Computed values

AlAuMgSc [#216] was studied in r2SCAN, where its unscreened Drude plasma frequency ħω_p equals 5.50 eV, its lowest bulk plasmon energy equals 12.77 eV, its plasmonic FOM (−Re ε/Im ε) at 633 nm equals 0.27, its αs (opaque sample) equals 41 %, its luminous transmittance of a 10 nm thick film equals 41 % and its average imaginary part of the interband relative permittivity (800–2500 nm) equals 28. Within r²SCAN+rVV10, In2GaBi [P21/m] is found to have an unscreened Drude plasma frequency ħω_p of 6.97 eV, a smallest principal value of unscreened ħω_p of 6.39 eV, a lowest bulk plasmon energy of 12.26 eV, a plasmonic FOM (−Re ε/Im ε) at 633 nm of 1.5, an αs (opaque sample) of 15 % and a luminous transmittance of a 10 nm thick film of 13 %. LaNi2Si3 [I4/mmm] was studied in r2SCAN, where its unscreened Drude plasma frequency ħω_p equals 4.01 eV, its smallest principal value of unscreened ħω_p equals 2.36 eV, its lowest bulk plasmon energy equals 15.50 eV, its αs (opaque sample) equals 46 %, its luminous transmittance of a 10 nm thick film equals 34 % and its spectral width of the hyperbolic regime equals 0.00 eV. Within r2SCAN, ZnPt₆Rh₂ [#136] is found to have an unscreened Drude plasma frequency ħω_p of 5.16 eV, a plasmonic FOM (−Re ε/Im ε) at 633 nm of 0.75, an αs (opaque sample) of 23 %, a luminous transmittance of a 10 nm thick film of 16 %, a spectral width of the hyperbolic regime of 0.00 eV and an average imaginary part of the interband relative permittivity (800–2500 nm) of 67. Bi₂Sr₆ON [#225] was studied in r²SCAN+rVV10, where its unscreened Drude plasma frequency ħω_p equals 2.82 eV, its lowest bulk plasmon energy equals 10.17 eV, its αs (opaque sample) equals 70 %, its luminous transmittance of a 10 nm thick film equals 76 % and its average imaginary part of the interband relative permittivity (800–2500 nm) equals 4.5. Ba2CuPtO6 [P-3m1] was studied in r²SCAN+U, where its unscreened Drude plasma frequency ħω_p equals 1.54 eV, its smallest principal value of unscreened ħω_p equals 0.89 eV, its interband absorption onset energy equals 0.46 eV, its αs (opaque sample) equals 80 %, its luminous transmittance of a 10 nm thick film equals 63 % and its spectral width of the hyperbolic regime equals 0.07 eV. MgPtGe [Pnma] was studied in r2SCAN, where its unscreened Drude plasma frequency ħω_p equals 5.13 eV, its smallest principal value of unscreened ħω_p equals 4.54 eV, its lowest bulk plasmon energy equals 17.43 eV, its plasmonic FOM (−Re ε/Im ε) at 633 nm equals 0.47, its αs (opaque sample) equals 37 % and its luminous transmittance of a 10 nm thick film equals 32 %. tantalum diselenide [#12] was studied in r²SCAN+rVV10, where its unscreened Drude plasma frequency ħω_p equals 2.73 eV, its smallest principal value of unscreened ħω_p equals 1.45 eV, its lowest bulk plasmon energy equals 20.94 eV, its plasmonic FOM (−Re ε/Im ε) at 633 nm equals 0.09, its αs (opaque sample) equals 57 % and its luminous transmittance of a 10 nm thick film equals 49 %. In the lab, TaSe2 (P63/mmc) shows a plasma energy of 0.746 eV (along c, from the spectral weight below 2,000 cm⁻¹, by infrared reflectivity, on a single crystal). Within r2SCAN, Pt₃RhB₂ [#12] is found to have an unscreened Drude plasma frequency ħω_p of 5.61 eV, a smallest principal value of unscreened ħω_p of 5.12 eV, a lowest bulk plasmon energy of 21.26 eV, a plasmonic FOM (−Re ε/Im ε) at 633 nm of 0.05, an αs (opaque sample) of 41 % and a luminous transmittance of a 10 nm thick film of 28 %. Within r2SCAN, Ga₇AgSr₂ [#115] is found to have an unscreened Drude plasma frequency ħω_p of 4.65 eV, a smallest principal value of unscreened ħω_p of 3.11 eV, a lowest bulk plasmon energy of 12.77 eV, an αs (opaque sample) of 39 %, a luminous transmittance of a 10 nm thick film of 17 % and a spectral width of the hyperbolic regime of 0.00 eV. Within r²SCAN+rVV10, Hf₂InTe₄ [#10] is found to have an unscreened Drude plasma frequency ħω_p of 2.77 eV, a smallest principal value of unscreened ħω_p of 0.96 eV, a lowest bulk plasmon energy of 0.86 eV, a transparency window width above the plasmon energy of 0.00 eV, an αs (opaque sample) of 61 % and a luminous transmittance of a 10 nm thick film of 44 %. Within r2SCAN, Ti4TaAl5 [P4/mmm] is found to have an unscreened Drude plasma frequency ħω_p of 4.63 eV, a smallest principal value of unscreened ħω_p of 3.95 eV, a lowest bulk plasmon energy of 17.36 eV, a plasmonic FOM (−Re ε/Im ε) at 633 nm of 0.01, an αs (opaque sample) of 42 % and a luminous transmittance of a 10 nm thick film of 27 %. Within r2SCAN, Zn₅Ag₃ [#65] is found to have an unscreened Drude plasma frequency ħω_p of 9.07 eV, a smallest principal value of unscreened ħω_p of 8.71 eV, a lowest bulk plasmon energy of 10.36 eV, a plasmonic FOM (−Re ε/Im ε) at 633 nm of 1.2, an αs (opaque sample) of 18 % and a luminous transmittance of a 10 nm thick film of 22 %. Zr₂O [#136] was studied in r2SCAN, where its unscreened Drude plasma frequency ħω_p equals 3.96 eV, its lowest bulk plasmon energy equals 8.19 eV, its αs (opaque sample) equals 50 %, its luminous transmittance of a 10 nm thick film equals 25 %, its spectral width of the hyperbolic regime equals 0.00 eV and its average imaginary part of the interband relative permittivity (800–2500 nm) equals 19. Within r2SCAN, ordered Ba₀.₅Sr₀.₅Ag [#225] is found to have an unscreened Drude plasma frequency ħω_p of 4.30 eV, a lowest bulk plasmon energy of 6.87 eV, an αs (opaque sample) of 46 %, a luminous transmittance of a 10 nm thick film of 44 % and an average imaginary part of the interband relative permittivity (800–2500 nm) of 15. GaPdSr [#57] was studied in r2SCAN, where its unscreened Drude plasma frequency ħω_p equals 3.30 eV, its smallest principal value of unscreened ħω_p equals 1.61 eV, its lowest bulk plasmon energy equals 10.85 eV, its plasmonic FOM (−Re ε/Im ε) at 633 nm equals 0.36, its αs (opaque sample) equals 41 % and its luminous transmittance of a 10 nm thick film equals 29 %. Pd₄Th₃ [#148] was studied in r2SCAN, where its unscreened Drude plasma frequency ħω_p equals 2.56 eV, its smallest principal value of unscreened ħω_p equals 2.29 eV, its lowest bulk plasmon energy equals 12.45 eV, its plasmonic FOM (−Re ε/Im ε) at 633 nm equals 0.12, its αs (opaque sample) equals 42 % and its luminous transmittance of a 10 nm thick film equals 30 %. Within r²SCAN+rVV10, SrLa2P [R-3m] is found to have an unscreened Drude plasma frequency ħω_p of 1.83 eV, a smallest principal value of unscreened ħω_p of 1.15 eV, a lowest bulk plasmon energy of 10.12 eV, a plasmonic FOM (−Re ε/Im ε) at 633 nm of 0.27, an αs (opaque sample) of 56 % and a luminous transmittance of a 10 nm thick film of 61 %. Within r2SCAN, Ni₃Y₅ [#193] is found to have an unscreened Drude plasma frequency ħω_p of 2.50 eV, a smallest principal value of unscreened ħω_p of 2.10 eV, a lowest bulk plasmon energy of 11.91 eV, a plasmonic FOM (−Re ε/Im ε) at 633 nm of 0.08, an αs (opaque sample) of 39 % and a luminous transmittance of a 10 nm thick film of 25 %. CuAs₂Se [#156] was studied in r²SCAN+rVV10, where its unscreened Drude plasma frequency ħω_p equals 4.21 eV, its smallest principal value of unscreened ħω_p equals 3.14 eV, its lowest bulk plasmon energy equals 1.33 eV, its transparency window width above the plasmon energy equals 0.00 eV, its αs (opaque sample) equals 55 % and its luminous transmittance of a 10 nm thick film equals 37 %. Sn₆Cu₄Zr₃ [#139] was studied in r2SCAN, where its unscreened Drude plasma frequency ħω_p equals 3.26 eV, its smallest principal value of unscreened ħω_p equals 2.22 eV, its lowest bulk plasmon energy equals 15.11 eV, its αs (opaque sample) equals 42 %, its luminous transmittance of a 10 nm thick film equals 20 % and its spectral width of the hyperbolic regime equals 0.00 eV. Within r2SCAN, Al₃Au₄CuSr₂ [#115] is found to have an unscreened Drude plasma frequency ħω_p of 4.92 eV, a smallest principal value of unscreened ħω_p of 3.59 eV, a lowest bulk plasmon energy of 8.77 eV, a plasmonic FOM (−Re ε/Im ε) at 633 nm of 1.0, an αs (opaque sample) of 28 % and a luminous transmittance of a 10 nm thick film of 33 %. Within r2SCAN, Ca2PdCu4As3 [P-4m2] is found to have an unscreened Drude plasma frequency ħω_p of 3.41 eV, a smallest principal value of unscreened ħω_p of 1.69 eV, a lowest bulk plasmon energy of 14.62 eV, an αs (opaque sample) of 51 %, a luminous transmittance of a 10 nm thick film of 30 % and a spectral width of the hyperbolic regime of 0.05 eV. Within r2SCAN, AlPt₆Ba₂P [#166] is found to have an unscreened Drude plasma frequency ħω_p of 2.21 eV, a smallest principal value of unscreened ħω_p of 1.09 eV, a lowest bulk plasmon energy of 11.17 eV, an αs (opaque sample) of 48 %, a luminous transmittance of a 10 nm thick film of 26 % and a spectral width of the hyperbolic regime of 0.00 eV.